First-principles data

| formula | symmetry | case | theory | calculated band gap [eV] | observed |
|---|---|---|---|---|---|
| ordered Sn0.125Ge0.5625Si0.3125 | R3m, #160 | - | BEEF-vdW | 0.00 | - |
| C2H3AuClN | P2_1/m, #11 | at p = 2 GPa | evGW0@r2SCAN | 5.29 | - |
| Al3PAs2 | Immm, #71 | - | HSE06 | 0.00 | - |
| HgIn7 | Fm-3m, #225 | - | HSE06 | 0.00 | - |
| Sr2CuO3 | Immm, #71 | (100) biaxial strain, ε = -1.5% | PBEsol+DMFT | 0.00 | unstrained Sr2CuO3 (single-chain cuprate, Immm): band gap = 1.5 eV |
| C4H12Si | Pnma | at 4 GPa | DD-r2SCANH | 9.85 | - |
| C5H7N11O6 | P-1, #2 | at p = 1 GPa | r2SCAN+D4 | 1.90 | - |
| Zr2PtIr3Si4 | P-4m2, #115 | - | HISS+SOC | 0.00 | - |